{"formula": "orthorhombic ordered Ga₀.₈In₀.₂N", "sg": "Immm", "xc": "PET-OMat-S (machine-learned potential)", "bulk modulus [GPa]": 185}
{"formula": "trigonal Ga₅InP₃As₃", "sg": "P3m1", "xc": "PET-OMat-S+D3(BJ) (machine-learned potential)", "bulk modulus [GPa]": 69}
{"formula": "orthorhombic ZrY₂O₅", "sg": "Cmcm", "xc": "MACE-MPA-0 (machine-learned potential)", "bulk modulus [GPa]": 138}
{"formula": "Ba2YTaO6", "sg": "P4/mmm", "xc": "MACE-MPA-0+D3(BJ) (machine-learned potential)", "bulk modulus [GPa]": 137, "experimental value": "Ba2YTaO6 (Fm-3m): bulk modulus 157 GPa (powder, synchrotron X-ray diffraction in a diamond anvil cell)"}